First-principles data

In the lab, RhBiO3 (Pnma) shows a band gap of 1.3 eV (powder, diffuse reflectance). Calculations on RhBiO3 (space group No. 12) with DFT-HSE06 yield a calculated bandgap energy of 1.59 eV.

Calculations on U3PaLi4S8 (space group No. 166) with DFT-HSE06 yield a calculated bandgap energy of 0.00 eV.

Calculations on Mn7AgO12 (space group No. 204) with DFT-HSE06 yield a calculated bandgap energy of 0.00 eV.

With r²SCAN+rVV10, we obtain for P3N3Br3F3 (space group No. 36) a calculated bandgap energy of 4.99 eV.

Calculations on IrFr2F6 (space group No. 139) with DFT-HSE06 yield a calculated bandgap energy of 2.14 eV.

Calculations on InPd6V (space group No. 123) with DFT-r2SCAN yield a calculated bandgap energy of 0.00 eV.

With r²SCAN+rVV10, we obtain for PdRbCs2O2 (space group No. 58) a calculated bandgap energy of 0.26 eV.

Calculations on Mo5V6Ti (space group No. 65) with DFT-r2SCAN yield a calculated bandgap energy of 0.00 eV.

With DFT-HSE06, we obtain for PuCdRbTe3 (space group No. 63) a calculated bandgap energy of 1.71 eV.

Calculations on C18H24K2O8S2 (space group No. 2) with DFT-HSE06 yield a calculated bandgap energy of 5.13 eV.

With r²SCAN+rVV10, we obtain for CeLiNaSe3 (space group No. 11) a calculated bandgap energy of 0.94 eV.

Calculations on Cu2Cr3TaS8 (space group Pmna) with DFT-HSE06 yield a calculated bandgap energy of 0.74 eV.

With DFT-r2SCAN, we obtain for Sc2Ni2Zn (space group P4/mbm) a calculated bandgap energy of 0.00 eV.

With DFT-HSE06, we obtain for Bi2Sb2S3 (space group No. 166) a calculated bandgap energy of 0.00 eV.

Calculations on VNb3Mn2O12 (space group No. 7) with DFT-HSE06 yield a calculated bandgap energy of 2.25 eV.

With DFT-HSE06, we obtain for α-Bi2O2(SeO3) (space group Aem2) a calculated bandgap energy of 4.06 eV.

As measured, TaBiO4 (P-1) has a band gap of 2.77 eV (powder, UV-visible diffuse reflectance). Calculations on β-TaBiO4 with DFT-HSE06 yield a calculated bandgap energy of 4.21 eV.

Calculations on YTmRb2Se4 (space group No. 10) with r²SCAN+rVV10 (remark: 4f levels left out) yield a calculated bandgap energy of 2.27 eV.

With DFT-HSE06, we obtain for Y3NaF10 (space group No. 225) a calculated bandgap energy of 8.70 eV.

In the lab, HfTiO4 (orthorhombic, Pbcn) shows an optical gap of 3.42 eV (film, annealed, indirect allowed transition, XPS Hf:Ti 0.38:0.62, optical absorption). Calculations on HfTiO4 (space group P-1) with DFT-HSE06 yield a calculated bandgap energy of 4.92 eV.

With DFT-r2SCAN, we obtain for Ni6PdPt3 (space group P21/m) a calculated bandgap energy of 0.00 eV.

Calculations on SnMnNa2I6 (space group No. 146) with DFT-HSE06 yield a calculated bandgap energy of 2.93 eV.

Calculations on Pt6Pd2Co (space group No. 187) with DFT-r2SCAN yield a calculated bandgap energy of 0.00 eV.

Calculations on ThBa3Se5S2 (space group No. 44) with DFT-HSE06 yield a calculated bandgap energy of 2.48 eV.

With DFT-HSE06, we obtain for Rb2AsI5 (space group No. 107) a calculated bandgap energy of 2.61 eV.

Calculations on Al4CuPdSc2 (space group No. 38) with DFT-r2SCAN yield a calculated bandgap energy of 0.00 eV.

With r²SCAN+rVV10, we obtain for Pb2Br3Cl (space group P3m1) a calculated bandgap energy of 2.86 eV.

With DFT-HSE06, we obtain for KMoO8P2 (space group No. 14) a calculated bandgap energy of 3.23 eV.

Calculations on WCs2Br4F2 (space group No. 12) with DFT-HSE06 yield a calculated bandgap energy of 1.74 eV.

Calculations on ZrY2Se5 (space group No. 63) with DFT-HSE06 yield a calculated bandgap energy of 1.84 eV.

With DFT-HSE06, we obtain for UMn2K2S6 (space group No. 12) a calculated bandgap energy of 0.07 eV.

With DFT-r2SCAN, we obtain for NiCo3Zr2 (space group No. 166) a calculated bandgap energy of 0.00 eV.